Simulation summary

PET-OMat-S (machine-learned potential) predicts that VIr₄Fe₃ in I4/mmm (remark: not the ground state; doubtful: it relaxed to a cell whose proportions differ from the given one's by over 8%) has a volume of 13.2 Å³/atom.
PBEsol gives CuAgGeS3 in Cm (-0.75% biaxial strain in the (001) plane) a volume of 19.6 Å³/atom.
PBEsol predicts that MoPt₄ in I4/m ((001) biaxial strain, ε = +2.4%) has an electronic density of states near the Fermi level (within about 0.2 eV) of 0.911 states/eV per atom, a ΔE vs. the undeformed cell of 19.49 meV atom⁻¹ and a mean in-plane stress (negative in compression) of 8.363 GPa.
In the lab, LaRhAl4Si2 (P4/mmm) shows a Debye temperature of 414 K (tetragonal, isostructural to EuRhAl4Si2, single crystal, calorimetric, heat capacity). HSE06 predicts that LaRhAl₄Si₂ in P4/mmm has an elastic modulus C33 of 185.0 GPa, an elastic modulus C44 of 69.36 GPa, a Poisson's ratio from the Hill-averaged bulk and shear moduli of 0.290, an isotropic aggregate V_P of 6.176 km/s, a transverse sound velocity v_t of the polycrystalline aggregate of 3.359 km/s and a Debye temperature from elastic constants of 425.5 K.
In experiments on unstrained HfO2 (monoclinic, P21/c), the smallest direct gap is 5.61 eV (powder, 300 K, diffuse reflectance). PBEsol predicts that o-hafnium oxide in Pca2₁ (+1.12% shear, axes [010] and [001]) has a calculated E_g (direct) of 4.560 eV.
HISS predicts that Mn2Ti3AlS8 in R-3m has a net magnetic moment μ of 0.50 Bohr magnetons per atom.
PBEsol+DMFT predicts that CoAg₇ in I4/mmm has a maximum long-time d-shell magnetic moment in the paramagnetic phase of 1.886 μB and a maximum short-time (τ = 0) d-shell moment of 1.960 μB.
r²SCAN gives Ru₈Si in I4/mmm (ε = +2.4% along [110], all other strain components zero) an electronic density of states near the Fermi level (within about 0.2 eV) of 0.913 states/eV per atom and a tension-positive uniaxial stress of 10.37 GPa.